DFT results

When Si7C (space group R3) is calculated with SCAN (remark: doubtful), the density of states within about 0.4 eV of the Fermi energy is 0.112 states/eV per atom.

We ran DFT-LDA on an isolated sheet of CuSnO2 (space group P4mm) (1-layer) (remark: doubtful) and found that its work function Φ is 5.41 eV.

When neutral interstitial F in Ge2SbAlTe5 (space group P3m1) (simulation box of 36 atoms) is calculated with DFT (PBE) (remark: doubtful: the moment doesn't fit the electron count, so bands are partly filled on this k-mesh), the net spin magnetisation per cell is 0.680 μB and the largest single-site spin moment (m_max) is 0.039 μB.

We ran DFT (r2SCAN) on an isolated sheet of Pb5Ge3Se8 (remark: doubtful: it includes the strain energy of another functional's geometry) and found that its mixing energy relative to isostructural GeSe and PbSe sheets is 22.68 meV/atom.

When Tl3AsSe2S (space group Cm) is calculated with DFT (r2SCAN), the mh* (harmonic average over directions) is 0.446 m_e and the mixing enthalpy with respect to R3m Tl3AsSe3 and R3m Tl3AsS3 is 1.772 meV/atom.

We ran SevenNet-0 (machine-learned potential) on TaPbSe2 (space group P-6m2) and found that its volume is 24.9 Å³/atom. When it is measured, the volume is 23.96 Å³/atom (diffraction).

When La8O4SeS7 (space group P1) is calculated with DFT (PBEsol), the average bond length from S to its 4 closest atoms is 2.932 Å.

We ran PBE+D3(BJ) on an isolated sheet of SnGeS2Se2 (space group P2/m) (2 ML) and found that its ionization potential (IP) is 5.73 eV.

We ran DFT (PBEsol) on a Te substitutional on Sb in Al4PAs2Sb (space group Pm) (1-in-4 replacement) and found that its energy of substitution is 0.33 eV.

We ran DFT (PBE) on a neutral N monovacancy in rock-salt HfN (space group Fm-3m) (simulation box of 32 atoms) and found that its mean radial shift ⟨Δr⟩ of the defect's first neighbours (negative if inward) is -0.011 Å and its largest displacement of a host atom is 0.029 Å.

When a Zn substitutional on Sb in Ge2SbGaTe5 (space group P3m1) (1-in-4 replacement) is calculated with rev-vdW-DF2, the length of lattice vector a is 4.171 Å, the lattice parameter c is 16.76 Å, the ⟨d⟩ from the doped site to its 6 NNs is 3.017 Å and the change in average atomic volume is -1.141 %.

When Cu3Sn (space group Pmmn) is calculated with DFT-LDA, the density of states within about 0.4 eV of the Fermi energy is 0.273 states/eV per atom.

When In2Ga (space group I4/mmm) is calculated with PET-OMAD-S (machine-learned potential), the volume is 23.1 Å³/atom.

We ran r²SCAN+D3(BJ) on AlPSe4 (space group C2) and found that its length of lattice vector a is 11.14 Å, its b-axis length is 5.951 Å and its lattice parameter c is 5.971 Å.

When a Ge substitutional on As (next to 3 Ca and 6 Cd) in Ca2Cd2AlAs (space group P-6) (1-in-6 replacement) is calculated with DFT (PBEsol), the length of lattice vector a is 7.436 Å, the lattice parameter c is 8.654 Å, the ⟨d⟩ from the doped site to its 9 NNs is 2.933 Å and the change in average atomic volume is -0.372 %.

We ran DFT-LDA on a neutral Ge monovacancy (site 2 of 5) in SiGe5N8 (space group Pm) (28-atom cell, chemical potentials of the pure elements) (remark: doubtful: it includes the strain energy of another functional's geometry) and found that its energy of formation is 9.33 eV.

When Ga4AlP5(100) (space group Imm2) (7.8-Å-thick slab) is calculated with DFT (PBE), the calculated min. direct gap is 1.348 eV.

We ran vdW-DF-cx on a neutral Ti vacancy in 1T-TiSe2 (space group P-3m1) (27-atom cell) and found that its density of states within about 0.4 eV of the Fermi energy is 0.390 states/eV per atom.

We ran DFT (PBE) on GaAl2(001) (space group I4/mmm) (17.6-Å-thick slab) and found that its γ_surf is 0.92 J/m2.

We ran LAK on the (110) surface of rock-salt SrSe (space group Fm-3m) (11.0 Å film) and found that its EA is 2.15 eV. When SrSe (Fm-3m) is measured, the electron affinity is 1.77 eV (temperature dependence of conductivity and thermionic emission).

When a Ge substitutional on P (site 3 of 7) in Ga4Al4P7As (space group P3m1) (14.3% Ge-doped) is calculated with WC (remark: doubtful), the net spin magnetisation per cell is 0.330 μB and the largest single-site spin moment (m_max) is 0.085 μB.

When an As substitutional on Sb in Au5Sb (space group R32) (1-in-4 replacement) is calculated with PBE+D3(BJ) (remark: doubtful), the density of states within about 0.4 eV of the Fermi energy is 0.313 states/eV per atom.

When W3MoO12 (space group P4) is calculated with DFT (r2SCAN), the calculated largest gap near EF is 0.994 eV and the calculated energy separation between the highest filled and lowest empty states is 0.994 eV.

When ZrSi2 (space group Fddd) is calculated with rev-vdW-DF2 (remark: doubtful: it includes the strain energy of another functional's geometry), the ΔEf is -0.57 eV/atom. As measured, ZrSi2 (orthorhombic, Cmcm) has a formation enthalpy of -159.4 kJ/mol (298 K).